First-principles data

| compound | symmetry | case | expt. | method | calculated band gap [eV] |
|---|---|---|---|---|---|
| S$_3$TeZr$_2$ | P3m1 | -1% biaxial strain in the (0001) plane | - | rVV10 | 0.00 |
| O$_4$ScV | Cmcm | - | O4ScV (I41/amd): optical gap = 3.49 eV (77 K, lowest band of the luminescence excitation spectrum) | DD-PBE0 | 5.30 |